{"compound": "In5BP4Sb2", "space_group": "Pm, no. 6", "method": "BEEF-vdW", "ΔHf [eV atom⁻¹]": -0.04}
{"compound": "lanthanum ferrite (LaFeO3)", "space_group": "P4/mbm, no. 127", "method": "PBEsol+DMFT", "max. long-lived d moment (PM state) [μB]": 4.613, "max. d-shell μ_inst [μB]": 4.647}
{"compound": "MoLi2Se4", "space_group": "Fd-3m, no. 227", "method": "HSE", "average electron effective mass [m_0]": 0.55}
{"compound": "Pt2YGe2", "space_group": "P4/nmm, no. 129", "system": "3 GPa", "method": "CHGNet 0.3.0 (machine-learned potential)", "lowest zone-center optical phonon frequency (negative if imaginary) [cm^-1]": 11.48}
{"compound": "Ti3Zn", "space_group": "I4/mmm", "method": "PET-OMAD-S (machine-learned potential)", "ΔHf [eV atom⁻¹]": -0.11}
{"compound": "Ti2SSe3", "space_group": "Cm, no. 8", "method": "rVV10", "volume [Å^3/atom]": 22.1}
{"compound": "Pt4SeS5Te2", "space_group": "P1, no. 1", "method": "r2SCAN+D3(BJ)", "DOS near EF (about ±0.4 eV) [states/eV per atom]": 0.204}
{"compound": "Pd4MgSr2Sb3", "space_group": "P-4m2, no. 115", "method": "r²SCAN", "a-axis lattice constant [Å]": 4.592, "c [Å]": 10.82, "mass density [g/cc]": 7.209, "average nearest-neighbor distance [Å]": 2.817, "shortest center-to-vertex distance in the Pd coordination polyhedron [Å]": 2.631, "first-shell Pd bond distance (max.) [Å]": 2.690}
{"compound": "SnNbS3Se", "space_group": "P3m1, no. 156", "method": "r2SCAN+rVV10", "ΔHf [eV atom⁻¹]": -0.83}
{"compound": "Tl2ZnF4", "space_group": "I4/mmm", "system": "+2% biaxial strain in the (001) plane", "method": "r²SCAN", "calculated bandgap energy [eV]": 4.04}
{"compound": "SnTi2N", "space_group": "P6_3/mmc, no. 194", "method": "PBEsol+DMFT", "max. long-lived d moment (PM state) [μB]": 0.171, "max. d-shell μ_inst [μB]": 1.574, "quasiparticle mass renormalization": 1.219}
{"compound": "Ruddlesden-Popper ZrBa2O4", "method": "DFT-LDA", "volume [Å^3/atom]": 16.2, "measured": "volume 17.16 Å³/atom (diffraction)"}
{"compound": "MgSc2CSn", "space_group": "P4/mmm, no. 123", "method": "r²SCAN", "ΔHf [eV atom⁻¹]": -0.71}
{"compound": "Ba3CaS4", "space_group": "Pm-3m", "method": "optB88-vdW", "remark": "doubtful: it includes the strain energy of another functional's geometry", "energy relative to the P4/mmm ordering [meV per atom]": 17.00}
{"compound": "PbVO3", "space_group": "P21/m", "system": "spins alternating (010) planes", "method": "GGA-PBEsol", "calculated minimum direct band gap [eV]": 0.436}
{"compound": "Hg5CdS2Te4", "space_group": "P3m1, no. 156", "method": "Stillinger-Weber (force field)", "elastic constant C44 [GPa]": 15.66, "Poisson's ratio from the Hill-averaged bulk and shear moduli": 0.343, "polycrystalline longitudinal elastic wave velocity vl [km/s]": 3.065, "isotropic aggregate VS [km/s]": 1.500, "Debye temperature ΘD from the average sound velocity [K]": 160.4}